r²SCAN+rVV10 gives Ga2MgTe2S2 (space group No. 164) a mass per unit volume of 4.42 g/cm^3, an energy relative to competing phases of -7 meV/atom and a cohesive energy per atom of 3.60 eV/atom.
a photodiode's simulation (drift-diffusion, with HSE06's gap and AMSET on r²SCAN's bands) gives CeTl2Se3 (space group No. 11) a PD bandwidth of 0.73 GHz, a bandwidth-efficiency product (BEP) of 0.73 GHz, a photodiode saturation current density of 57.7 A/cm² and a QE (λ = 530 nm) of 100 %.
r2SCAN predicts that IrO2 (space group P42/mnm) has a shear modulus of 109 GPa and a tensile modulus of 291 GPa.
AMSET without the carriers' screening of phonons (r²SCAN's bands fitted to HSE06's, with spin-orbit coupling) predicts that KLaTe2 (space group R-3m) has an AMSET-calculated electron mobility μ_e at 900 K of 6 cm²/(V s), an AMSET-calculated power factor (PF) at 900 K, maximised over electron concentration of 8.7 μW/(cm K²), a thermoelectric power from AMSET for 10¹⁹ electrons/cm³ at 900 K of -473 uV/K, a peak n-type ZT at 900 K with an assumed lattice thermal conductivity of 0.58, an AMSET electron mobility along the second-best axis at 900 K of 7 cm²/(V s) and a Fröhlich scattering rate for electrons in the pristine material at 900 K of 500.2 per ps.
r²SCAN0 predicts that In4SnSe4 (space group Pa-3) has a calculated minimum vertical gap between the valence and conduction bands of 2.58 eV, a calculated band gap with SOC of 2.43 eV, a mass per unit volume of 5.61 g/cm^3 and an energy relative to competing phases of -15 meV/atom. In the lab, it shows a band gap of 1.6 eV (powder, diffuse reflectance UV-visible spectroscopy).
r²SCAN+rVV10 predicts that RhTh3Te2 (space group P4/mmm) has a mass per unit volume of 11.05 g/cm^3, an energy relative to competing phases of 239 meV/atom, a cohesive energy per atom of 5.93 eV/atom and a DOS(E_F) of 0.89 per eV per atom.
HSEsol predicts that orthorhombic InS has a calculated minimum vertical gap between the valence and conduction bands of 2.48 eV, a mass per unit volume of 5.18 g/cm^3 and an energy relative to competing phases of -42 meV/atom. When it is measured, the smallest direct gap is 2.58 eV (orthorhombic, single crystal, 10 K, optical absorption) and the density is 5.18 g/cm³.
r2SCAN gives ScDySb (space group No. 129) a shear modulus of 47 GPa and a tensile modulus of 117 GPa.
r2SCAN gives the (131) Rh5Nb2 surface (space group No. 65) a surface energy per unit area of 2.7 J/m².
r²SCAN+rVV10 predicts that BiGeTe3 (space group No. 160) has a bulk modulus of 34 GPa.
r2SCAN gives Cu2Ta3 (space group No. 139) a bulk modulus of 195 GPa.
r2SCAN gives CuLaOTe (space group No. 129) a mass per unit volume of 7.03 g/cm^3, an energy relative to competing phases of 9 meV/atom and a cohesive energy per atom of 5.32 eV/atom.
r2SCAN predicts that KTb2CuSe4 (space group Cmcm) has a mean atomic volume of 26 Å3/atom.
HSE06 gives GaCuSiSe4 (space group No. 82) a calculated energy gap of 2.7 eV.
a thermal average over PBEsol's bands (fitted to HSE06's, with spin-orbit coupling) gives BeMgTe2 (space group No. 122) a valence-band conductivity effective mass based on HSE06 bands of 0.638 mₑ.
r2SCAN gives Sn3GaSc2 (space group No. 141) a magnetic moment of 0.0 μ_B/atom.
r2SCAN predicts that V3SiC (space group No. 63) has a r2SCAN electron-phonon resistivity at room temperature in the lowest-resistivity direction, including any SOC correction of 28.09 μΩ·cm.
r2SCAN predicts that PbSeO4 (space group P21/c) has a lattice thermal conductivity along the a axis at room temperature from the Boltzmann transport equation with r2SCAN of 1.02 W m⁻¹ K⁻¹, a lattice thermal conductivity along the b axis at room temperature (BTE, r2SCAN) of 0.77 W m⁻¹ K⁻¹, a c-axis lattice thermal conductivity at room temperature from the Boltzmann transport equation with r2SCAN of 0.86 W m⁻¹ K⁻¹, a Λ_50 at room temperature (phonon BTE, r2SCAN) of 6.1 nm, an average lattice thermal conductivity κ_L at room temperature without isotope scattering (Boltzmann transport equation, r2SCAN) of 0.82 W m⁻¹ K⁻¹ and a four-phonon scattering fraction for heat-carrying modes at room temperature from the Boltzmann transport equation with r2SCAN of 19.9 %.
perturbation theory (r²SCAN) gives BeAg2GeSe4 (space group No. 82) a high-frequency dielectric constant used as input to AMSET of 8.0.
HSE06 gives InZnON (space group No. 29) (remark: or more) a min[E_CB2(k) − E_CB1(k)] for k near the CBM (HSE06) of 3 eV.
r2SCAN predicts that TiSc8N6 (space group No. 148) has a magnetic moment of 0.0 μ_B/atom.
r2SCAN predicts that the (211) surface of Nb3AuZn (space group P213) has a surface energy per unit area of 2.1 J/m².
Boltzmann equation in the hybrid HSE06+D3 predicts that Sb2AsS2 (space group No. 12) (temperature: 300) has an average lattice thermal conductivity at room temperature from the Boltzmann transport equation (HSE06) of 1.41 W m⁻¹ K⁻¹, a min. principal κ_L (300 K, BTE, HSE06) of 0.72 W m⁻¹ K⁻¹, a ratio of κ_L along the most conductive direction to that along the least conductive at room temperature (Boltzmann transport, HSE06) of 3.70, a mode-averaged relative phonon linewidth ⟨Γ/ω⟩ (HSE06 + BTE, 300 K) of 6.20 % and a ratio of coherences' conductivity κ_C to total lattice thermal conductivity at room temperature (Boltzmann equation, HSE06) of 13.00 %.
r2SCAN predicts that ordered V5Ge1.5Si1.5 (space group No. 42) has a mass per unit volume of 6.31 g/cm^3, an energy relative to competing phases of 37 meV/atom, a cohesive energy per atom of 5.02 eV/atom and a DOS(E_F) of 0.39 per eV per atom.
r2SCAN predicts that RhCa2Sr (space group No. 63) has a magnetic moment of 0.0 μ_B/atom.
r²SCAN+rVV10 predicts that ZnCu2SiTe2S2 (space group No. 1) (temperature: 300) has a LTC in the direction of easiest heat flow at room temperature from the phonon Boltzmann equation at the r2SCAN level of 6.61 W m⁻¹ K⁻¹, an average lattice thermal conductivity κ_L at room temperature without isotope scattering (Boltzmann transport equation, r2SCAN) of 6.42 W m⁻¹ K⁻¹, a four-phonon scattering fraction for heat-carrying modes at room temperature from the Boltzmann transport equation with r2SCAN of 11.1 %, a Λ_50 at room temperature (phonon BTE, r2SCAN) of 146.9 nm, a lattice thermal conductivity along the a axis at room temperature from the Boltzmann transport equation with r2SCAN of 6.53 W m⁻¹ K⁻¹ and a lattice thermal conductivity along the b axis at room temperature (BTE, r2SCAN) of 6.26 W m⁻¹ K⁻¹.
r2SCAN gives AgZn2InTe4 (space group I-4) (temperature: 300) a LTC in the direction of easiest heat flow at room temperature from the phonon Boltzmann equation at the r2SCAN level of 3.84 W m⁻¹ K⁻¹, an average lattice thermal conductivity κ_L at room temperature without isotope scattering (Boltzmann transport equation, r2SCAN) of 3.84 W m⁻¹ K⁻¹, a four-phonon contribution to the total scattering rate of heat-carrying phonons at room temperature (r2SCAN) of 21.3 %, a Λ_50 at room temperature (phonon BTE, r2SCAN) of 141.9 nm, a lattice thermal conductivity along the a axis at room temperature from the Boltzmann transport equation with r2SCAN of 3.84 W m⁻¹ K⁻¹ and a lattice thermal conductivity along the b axis at room temperature (BTE, r2SCAN) of 3.84 W m⁻¹ K⁻¹.
strained cells' levels (r²SCAN, without spin-orbit coupling) predicts that HgCd3S4 (space group P-43m) has an electron deformation potential of 4.2 eV.
r²SCAN+rVV10 gives Al5As3Se3 (space group Pmm2) a LTC in the direction of easiest heat flow at room temperature from the phonon Boltzmann equation at the r2SCAN level of 23.86 W m⁻¹ K⁻¹.
r2SCAN gives the (211) ZnNi2Sc2 surface (space group No. 83) (spin polarisation off) a workfunction of 3.7 eV.
derived from AMSET without the carriers' screening of phonons (r²SCAN's bands fitted to HSE06's, with spin-orbit coupling), and from the phonons' Boltzmann equation (r²SCAN) predicts that MgB4 (space group Pnma) has a dimensionless figure of merit at 600 K, optimised over electron concentration, with the phonon thermal conductivity scaled from 300 K of 0.22.
HSE06+D3 gives berndtite (SnS2) (space group No. 164) a calculated energy gap of 2.2 eV. When SnS2 (P-3m1) is measured, the band gap is 2.22 eV (hexagonal, 300 K).